Benchmark for RbFeP2O7 (P21/c)

Volume. Measurements give 13.55 Å³/atom (293 K, diffraction). Calculations give 13.72 Å³/atom with r2SCAN+U.